Simulation summary

With r2SCAN+D3(BJ)+SOC, we obtain for an isolated sheet of Bi₂SSeTe in R3m, no. 160 (1 layer) (remark: doubtful) a VBM depth below vacuum of 5.89 eV.

With GLLB-SC, we obtain for a (100)-oriented film of ZrO₂ (about 9 Å thick, with Hf for the outermost Zr) a calculated bandgap energy of 5.91 eV.

Calculations on a neutral missing P atom (v_P) in 2H-GaP (under -1.5% of biaxial strain in the (0001) plane, 36-atom cell, P-rich) with PET-OMat-S+D3(BJ) (machine-learned potential) yield an E_form of 3.21 eV.

Calculations on Si₂GeC in Cm, no. 8 with DFT (PBEsol) yield a shortest interatomic contact of 1.898 Å.

With r2SCAN meta-GGA, we obtain for a neutral missing Na atom (v_Na) in cubic Laves phase NaPt₂ (24-atom cell, Pt-rich) an E_form of 1.27 eV.

Calculations on a (111) film of Nb3Sn (about 7 Å thick, with Au for the outermost Sn) with DFT (PBEsol) (remark: doubtful) yield a DOS within ~0.2 eV of EF of 1.271 states/eV per atom.

Calculations on a Lu-on-Y substitution (Lu_Y) in RbYF₄ in R3̄m, no. 166 (1 in 4) with DFT (PBEsol) yield a unit cell dimension a of 3.967 Å, a c-axis length of 21.77 Å, an avg. dopant–NN distance (8 neighbors) of 2.248 Å and a per-atom volume change ΔV/V0 of -1.261 %.

With DFT (PBEsol), we obtain for the (100) face of InAlP₂ in Pmn2₁, no. 31 (4.0 Å film) a VBM depth below vacuum of 5.83 eV.

Calculations on the (100) face of tetragonal SrTiO₃ (8.3 Å film) with MACE-MPA-0 (machine-learned potential) yield a γ_surf of 0.96 J m-2.

Calculations on an O-on-N substitution (O_N) in AgSrN in P4₂/mmc, no. 131 (1 in 8) with DFT (PBE) yield a calculated ε(lowest unoccupied) − ε(highest occupied) of 0.000 eV.

Calculations on a Sb-on-Te substitution (Sb_Te) in CdBeSeTe in P3m1, no. 156 (1 in 9) with DFT-LDA (remark: doubtful: it includes the strain energy of another functional's geometry) yield a substitution energy of 1.68 eV.

Calculations on the (110) face of B2 CoAl in Pm3̄m, no. 221 (6.0 Å film) with DFT (PBEsol) yield a γ_surf of 2.47 J m-2.

With r2SCAN meta-GGA, we obtain for a Sb-on-Ge substitution (Sb_Ge) (6-fold site) in PtNi₃Ge₂Si₂ in Amm2, no. 38 (12.5% Sb) a DOS within ~0.4 eV of EF of 0.314 states/eV per atom.

Calculations on Mg₈SiGe₃ in Pm3̄m, no. 221 with DFT (PBE) yield a mean atomic volume of 21.8 A^3/atom.

With r2SCAN meta-GGA, we obtain for the (101̄0) face of Cd₃In in R3̄m, no. 166 (3.9 Å film) a workfunction of 3.91 eV.

With DFT (PBEsol), we obtain for the (10-10) surface of LiBaBi in P-62m (14.5 Å film) a VBM depth below vacuum of 2.67 eV.

With DFT (PBE), we obtain for neutral H in an interstitial position (Hᵢ) in TiZrN₂ in P4/mmm, no. 123 (32-atom cell) a DOS within ~0.4 eV of EF of 0.411 states/eV per atom.

Calculations on the (001) face of TiO₂ in Pnma, no. 62 (18.0 Å film) with DFT (PBEsol) yield a VBM depth below vacuum of 6.65 eV. In experiments on TiO2 (P42/mnm), the ionisation energy is 7.57 eV (single crystal, (001) face, UPS work function plus XPS valence-band edge).

With DFT-LDA, we obtain for the (100) face of LiZrSiP in P4/nmm, no. 129 (3.5 Å film) a VBM depth below vacuum of 3.97 eV.

With DFT (PBE), we obtain for an isolated sheet of Sn₂TeSe a VBM depth below vacuum of 3.79 eV.

With DFT (PBEsol), we obtain for the (110) face of Lu₂Si₂O₇ in C2/m, no. 12 (5.3 Å film) a calculated bandgap energy of 3.53 eV. When bulk Lu2Si2O7 (C2/m) is measured, the optical gap is 7.15 eV (10 K, exciton peak in synchrotron VUV luminescence excitation).

With optB86b-vdW, we obtain for the (110) face of Nb (9.2 Å film) a DOS within ~0.2 eV of EF of 1.301 states/eV per atom.

With r2SCAN+rVV10, we obtain for neutral antisite Te on the Bi sublattice (Te_Bi) in GeBiSbTe₄ in R3m, no. 160 (28-atom cell) a mean outward NN displacement Δr around the defect of 0.018 Å and a maximum change in position of a host atom of 0.238 Å.

Calculations on a Ti-on-Sb substitution (Ti_Sb) in a sheet of SnSb₂Te₄ (1 in 8) with r2SCAN meta-GGA yield a net spin magnetization integrated over the cell of 1 μB.

Calculations on neutral antisite Mg on the S sublattice (Mg_S) (next to 6 Mg) in Mg₅ZnS₆ in C2/m, no. 12 (24-atom cell) with DFT-LDA yield a largest local magnetic moment (spin contribution) of 0.004 μB.

With optB88-vdW, we obtain for a Bi-on-Ti substitution (Bi_Ti) in TiSnS₄ in P2/m, no. 10 (1 in 4) a DOS within ~0.4 eV of EF of 0.245 states/eV per atom.

Calculations on the (001) face of In₂WO₆ in P4₂/mnm, no. 136 (9.6 Å film) with DFT (PBE) yield a calculated lowest direct bandgap of 1.416 eV.

With DFT (PBEsol), we obtain for Nb on a lattice site (Nb_Cu) in Cu (1 in 27) a substitution energy of 1.48 eV.

Calculations on MgZnSi₂O₆ in C2/c, no. 15 with PBE+D3(BJ) yield an effective mass of electrons of 0.45 mₑ.

With r2SCAN meta-GGA, we obtain for Ga4P3As in Cm a mean atomic volume of 20.8 A^3/atom.

With rVV10, we obtain for an isolated sheet of InGaSe₂ in Cm, no. 8 (1 layer) a cleavage energy of 0.41 J m-2.

With r2SCAN meta-GGA, we obtain for the (001) face of aurostibite (AuSb₂) (10.2 Å film) (remark: doubtful: it includes the strain energy of another functional's geometry) a γ_surf of 0.35 J m-2.